crystal & symmetry & case & functional & remark & result & observed \\
\hline
CdPbSSe & P-6m2 & on the lattice of MgPbSSe & rVV10 & without LO-TO splitting & ω_max(Γ) 245 cm⁻¹ & - \\
ordered Sn₀.₅Ge₀.₅O₂ & #119 & -2.4% biaxial strain in the (001) plane & rigid-ion Morse (force field) & - & mean atomic volume 11.5 Å3/atom & - \\
KAuF6 & R-3 & - & LDA & doubtful & CBM effective mass 5.56 m_e & - \\
ScHf₅ & #189 & - & LDA & - & electronic density of states near the Fermi level (within about 0.2 eV) 0.695 states/eV per atom & - \\
NaHf2N3 & P-3m1 & -0.5% biaxial strain in the (0001) plane & BLYP & - & calculated E_gap 2.04 eV & - \\
Cs2RbRhF6 & R-3 & - & HSE12 & - & calculated E_gap 5.48 eV & - \\
Ta₂NbTi₃C₃ & #156 & - & PBEsol & - & formation energy -0.63 eV atom⁻¹ & - \\
LiLuTe2 & P-3m1 & - & PBEsol & - & direction-averaged optical dielectric constant 9.836; long-wavelength refractive index n_∞ averaged over polarisation directions 3.136 & - \\
LaZn₂P₂ & #139 & - & MS-B86bl & - & electronic density of states near the Fermi level (within about 0.2 eV) 0.280 states/eV per atom & - \\
ordered Sn₀.₂₅Ge₀.₅Si₀.₂₅Te₂ & #81 & - & PBEsol & - & θ_D from elastic constants 104.2 K & - \\
Sr₃Ca₃As₄P₂ & #189 & - & HSE06 & - & formation energy -1.19 eV atom⁻¹ & - \\
ordered Hf₀.₅Zr₀.₅RuSb & #115 & -1.2% uniaxial strain along [110] & r2SCAN & - & strain averaged over the two transverse directions 0.394 % & - \\
RbTaOI₃Br & #1 & - & rVV10 & - & mean atomic volume 32.2 Å3/atom & - \\
ZrTeSeCl₂ & #8 & - & vdW-DF3-opt1 & - & electronic density of states near the Fermi level (within about 0.4 eV) 0.178 states/eV per atom; energy relative to the composition-weighted average of ZrSe₂Cl₂ and ZrTe₂Cl₂ in their C2/m forms 0.505 meV per atom & - \\
Ta₂W₃Ti₂ & #166 & - & PBEsol & - & mean atomic volume 16.2 Å3/atom & - \\
IrCuGaAl & Cmme & - & PBEsol & without LO-TO splitting & ω_max(Γ) 318 cm⁻¹ & - \\
ordered PbSnSeTe₀.₅S₀.₅ & #8 & -0.8% uniaxial strain along [010] & rSCAN & - & calculated smallest direct gap 0.440 eV & - \\
BaMg2P2 & Fddd & - & HLE17 & - & calculated E_gap 1.71 eV & - \\
V₃Zn₆Al₂Ga & #12 & - & PET-OMat-S (machine-learned potential) & - & mean atomic volume 14.2 Å3/atom & - \\
SrSnF6 & Fm-3m & - & HLE17 & - & CBM effective mass 1.01 m_e & - \\
Sr₂Pb & #225 & - & PET-OMAD-S (machine-learned potential) & without LO-TO splitting & ω_max(Γ) 104 cm⁻¹ & - \\
Ag₂Al & #139 & - & SevenNet-0 (machine-learned potential) & without LO-TO splitting & ω_max(Γ) 190 cm⁻¹ & - \\
ScPd₄InGa₂ & #123 & - & HSE06 & - & lowest optical phonon frequency at Γ (imaginary shown as negative) 64.25 cm⁻¹ & - \\
Al₄NP₂As & #115 & - & r2SCAN & - & ρ 3.003 g/cm^3; average nearest-neighbor distance 2.232 Å; cell length a 3.733 Å; lattice constant c 10.27 Å; ⟨d_NN⟩ (As site, 4-fold coordination) 2.400 Å & - \\
MgBeO2 & Cm & - & r2SCAN & - & compression modulus 155 GPa & - \\
ScZn₄Al & #216 & - & r2SCAN & - & formation energy -0.14 eV atom⁻¹ & - \\
W₂Mo₄CoRu₃ & #38 & - & r2SCAN & - & formation energy 0.12 eV atom⁻¹ & - \\
calcium chromate(VI) & #141 & - & PBEsol & - & mean atomic volume 13.5 Å3/atom & volume 13.89 Å³/atom (diffraction) \\
infinite-layer LaNiO₂ & - & - & SevenNet-0 (machine-learned potential) & - & mean atomic volume 13.4 Å3/atom & - \\
SrAu₂Ga & #166 & - & vdW-DF2 & doubtful: it relaxed to a cell whose proportions differ from the given one's by over 8% & polycrystalline shear wave velocity 1.294 km/s; θ_D from elastic constants 143.7 K & - \\
Ca₃Pb₆BiSb₂ & #12 & on the lattice of Ca3In6BiSb2 & r2SCAN & - & electronic density of states near the Fermi level (within about 0.4 eV) 0.455 states/eV per atom & - \\
Nb₃VO₁₀ & #6 & - & rVV10 & doubtful: the cell and its end members may not have kept one structure & energy relative to the composition-weighted average of V₂O₅ and Nb₂O₅ in their Pmmn forms 13.23 meV per atom & - \\